We ran MACE-MPA-0 (machine-learned potential) on Be2HgSSe2 (space group Cmc21, orthorhombic) and found that its average volume per atom is 19.9 Å^3/atom.
We ran optB88-vdW on SrLi4Ge3 (space group P4/mmm, tetragonal) and found that its average volume per atom is 21.1 Å^3/atom.
When pyrite-type PbO2 (space group Pa-3) is calculated with r²SCAN+SOC, the average volume per atom is 12.8 Å^3/atom. When PbO2 (P42/mnm) is measured, the volume is 13.87 Å³/atom (diffraction).
When RhNiAgIn3 (space group Amm2, orthorhombic) is calculated with PBEsol, the average volume per atom is 16.7 Å^3/atom.
We ran PBEsol on YFe2GeP (space group I4mm) (+2.4% uniaxial strain along [110]) and found that its average volume per atom is 14.6 Å^3/atom.
We ran MACE-MPA-0 (machine-learned potential) on SnMnO4 (space group P21/c, monoclinic) and found that its average volume per atom is 11.2 Å^3/atom.
When indium monoselenide (space group I4/mmm, tetragonal) (-0.5% biaxial strain parallel to (001)) is calculated with r2SCAN, the average volume per atom is 24.9 Å^3/atom.
We ran PET-OMAD-S+D3(BJ) (machine-learned potential) on KSrBi (space group P4/nmm) and found that its average volume per atom is 41.4 Å^3/atom.